Q: What does SevenNet-l3i5 (machine-learned potential) give for CuAuSn8 (space group C222) (+1.6% biaxial strain in the (010) plane)?
A: The volume is 25.8 Å³ per atom.

Task: estimate the HSE06 result for Cu<sub>3</sub>Mo<sub>2</sub>Pt<sub>6</sub>W (space group No. 65) ((001) in-plane biaxial strain of -2%).
Answer: theoretical band gap 0.00 eV

Q: What does optB86b-vdW give for face-centered cubic argon (remark: doubtful)?
A: The hole mass (harmonic mean over directions) is 2.661 m_e.

Task: estimate the HSE06 result for Ca2Pt2GaSn3 (space group Cm) (at 0.5 GPa).
Answer: volume 21.7 Å³ per atom

Task: estimate the r2SCAN result for N<sub>3</sub>Ti<sub>2</sub>Zr (space group No. 139) (ε_[110] = -1.5%, uniaxial).
Answer: volume 10.4 Å³ per atom

Q: What does HSE06+D3 give for ordered Sb<sub>2</sub>S<sub>1.5</sub>SeTe<sub>0.5</sub> (space group No. 156) (ε_[1-100] = +1.5%, uniaxial)?
A: The volume is 27.1 Å³ per atom.

Q: What does LDA give for TaCo (space group Cmcm)?
A: The density of states within about 0.2 eV of the Fermi level is 0.552 states/eV per atom and the mean Fermi velocity is 2.641 10⁵ m/s.

Task: estimate the MS-PBEl result for PbSe<sub>3</sub>SnZn (space group No. 107).
Answer: density of states within about 0.2 eV of the Fermi level 0.088 states/eV per atom

Q: What does PET-OMAD-S (machine-learned potential) give for Ba<sub>2</sub>NbO<sub>6</sub>Tl (space group No. 148)?
A: The volume is 14.8 Å³ per atom.

In experiments on unstrained Fe3Ga (Pm-3m), the volume is 12.67 Å³/atom (diffraction).
Q: What does PBEsol give for L12 Fe3Ga (space group Pm-3m) (-2.25% uniaxial strain along [111])?
A: The volume is 11.5 Å³ per atom.

Task: estimate the N12-SX result for InS<sub>3</sub>Sc (space group No. 36).
Answer: theoretical band gap 2.72 eV

Measurements on Li (bcc, Im-3m) find a band gap of 0 eV (a metal, no gap).
Q: What does HSE06 give for hcp lithium?
A: The theoretical band gap is 0.00 eV.

Q: What does HSE06 give for Al<sub>2</sub>AsInP<sub>2</sub> (space group No. 44)?
A: The formation energy is -0.56 eV per atom.

Q: What does HSE06 give for Al<sub>8</sub>AsN<sub>4</sub>P<sub>3</sub> (space group No. 8) (ε_[010] = +1.5%, uniaxial)?
A: The lattice constant a is 11.06 Å, the lattice constant b is 6.967 Å, the lattice constant c is 8.295 Å, the density is 3.063 g/cm³, the mean distance to the nearest neighbour is 2.020 Å and the shortest distance from N to its first shell of neighbours is 1.903 Å.

Task: estimate the r2SCAN result for PbTa<sub>2</sub>O<sub>6</sub> (lead metatantalate) (space group No. 123).
Answer: shear modulus (Hill average) 95.53 GPa, Young's modulus (Hill average) 250.4 GPa, elastic constant C11 445.1 GPa, elastic constant C12 81.90 GPa and elastic constant C13 133.1 GPa

Task: estimate the PET-OMat-S (machine-learned potential) result for Sn3NbN (space group Pm-3m).
Answer: formation energy 0.64 eV per atom

Task: estimate the PBEsol+DMFT result for C<sub>4</sub>MoSiZr<sub>2</sub> (space group No. 156).
Answer: largest lasting moment of a d shell in the paramagnet 0.193 μB, largest instantaneous moment of a d shell 1.748 μB and mass enhancement of the quasiparticles 1.078

Task: estimate the r2SCAN result for CoPt2 (space group Immm) (spins parallel).
Answer: density of states within about 0.4 eV of the Fermi level 0.773 states/eV per atom, spin polarisation near the Fermi level -33.91 % and largest spin moment on one atom 2.178 μB

Task: estimate the PET-MAD-S 1.6 (machine-learned potential) result for CoRu<sub>4</sub>Zr<sub>5</sub> (space group No. 123).
Answer: volume 17.2 Å³ per atom

Task: estimate the PBEsol result for HgK<sub>2</sub>Se<sub>4</sub>Ti (space group No. 121).
Answer: volume 26.6 Å³ per atom

Task: estimate the PBEsol result for CoF<sub>6</sub>Mn (space group No. 148).
Answer: lowest optical phonon at the zone centre (negative if imaginary) 134.0 cm⁻¹

Q: What does r2SCAN give for double perovskite Ba2MgWO6 (space group Fm-3m)?
A: The median energy of the optical transitions is 8.999 eV.

Task: estimate the HSE06 result for CrMgO<sub>10</sub>Si<sub>4</sub> (space group No. 130).
Answer: net magnetic moment 0.25 μB per atom

Q: What does r2SCAN give for Al<sub>3</sub>As<sub>2</sub>In<sub>3</sub>Sb<sub>4</sub> (space group No. 156) (with the lattice vectors of Ga<sub>3</sub>Al<sub>3</sub>As<sub>2</sub>Sb<sub>4</sub>)?
A: The elastic constant C33 is 150.9 GPa, the elastic constant C44 is 21.01 GPa, the Poisson's ratio (Hill average) is 0.350, the longitudinal speed of sound in a polycrystal is 4.690 km/s, the transverse speed of sound in a polycrystal is 2.250 km/s and the elastic Debye temperature is 250.4 K.